Calculated properties

rhombohedral Hg3 Se2 Te2 Zn1 (space group R3m, no. 160) was studied in DFT-PBEsol, where its bulk modulus equals 48 GPa.
rhombohedral Al2 In3 P3 Sb2 (space group R3m, no. 160) was studied in DFT-r2SCAN (remark: doubtful: two programs disagree under PBEsol), where its mean lattice thermal conductivity at 300 K equals 12.10 W/(m K), its lattice thermal conductivity across the c axis at 300 K equals 15.18 W/(m K), its lattice thermal conductivity along the c axis at 300 K equals 5.931 W/(m K) and its mean lattice thermal conductivity at 300 K with a single isotope of each element equals 12.16 W/(m K).
tetragonal Be2 Ge1 P4 Sn1 (space group I-4, no. 82) (biaxial ε∥ = -0.5%, (001) plane) was studied in DD-RSH-CAM, where its calculated band gap equals 1.6 eV.
tetragonal Al3 Cu3 Nb1 Ta1 (space group P4mm, no. 99) was studied in DFT-PBEsol, where its resistivity at 300 K equals 36 μΩ cm.
Within DFT (LDA), Sn3Pb3C4Ge2 (space group Cm) is found to have a density of states within about 0.4 eV of the Fermi level of 0.099 states/eV per atom and an energy of mixing from Pb3C2Ge and Sn3C2Ge in the Imm2 structure of 1.905 meV/atom.
Within DFT-PBEsol, rhombohedral F3 Li1 Sn1 (space group R3m, no. 160) (using the LiGeF3 cell parameters) is found to have a calculated smallest direct gap of 3.886 eV.
tetragonal magnesium boron nitride (space group P4/mmm, no. 123) (biaxial ε∥ = -3%, (001) plane) was studied in DFT-PBEsol (remark: doubtful: two programs disagree under PBEsol), where its lattice thermal conductivity along the c axis at 300 K equals 15.54 W/(m K).
Within DFT-r2SCAN, monoclinic Al2 Ga1 In1 P4 (space group Cm, no. 8) (remark: without LO-TO splitting) is found to have a highest zone-center phonon of 445 cm-1.
Within PET-OMAD-S (machine-learned potential), trigonal In3 Ni2 (space group P-3m1, no. 164) (+2% biaxial strain parallel to (11-20), zero out-of-plane strain) is found to have a lowest optical phonon at the zone centre (negative if imaginary) of 99.56 cm⁻¹.
monoclinic S2 Se4 Ti1 Zr2 (space group C2/m, no. 12) (biaxial ε∥ = +1.5%, (010) plane) was studied in rVV10 (remark: without LO-TO splitting), where its highest zone-center phonon equals 296 cm-1.
monoclinic Br2 Cl4 Ga1 Ge1 Rb1 (space group C2, no. 5) was studied in DFT-r2SCAN, where its electron effective mass equals 1.05 m_e.
Within MACE-MPA-0 (machine-learned potential), ε-iron is found to have a volume of 10 Å³/atom. Measurements on Fe (Im-3m) find a volume of 11.77 Å³/atom (300 K, diffraction).
Within DD-RSH-CAM, Zn2SSe (space group P-4m2) (+1.6% biaxial strain in the (001) plane) is found to have a calculated smallest direct gap of 3.394 eV.
Within optPBE-vdW, L11-ordered AuCu is found to have a density of states within about 0.2 eV of the Fermi level of 0.312 states/eV per atom, a mean Fermi velocity of 11.11 10⁵ m/s, a Drude plasma energy (mean over directions) of 8.340 eV, a Drude plasma energy (in the basal plane) of 8.397 eV, a Drude plasma energy (along c) of 8.225 eV and a resistivity times mean free path, ρλ (mean over directions) of 8.271 10⁻¹⁶ Ω m².
Li2H6SO3 (space group Amm2) was studied in DFT (LDA) (remark: doubtful: it includes the strain energy of another functional's geometry), where its formation energy equals -1.3 eV/atom.
Within DFT-r2SCAN, tetragonal Cd2 Na1 P2 Rb1 (space group P4mm, no. 99) (remark: without LO-TO splitting) is found to have a highest zone-center phonon of 258 cm-1.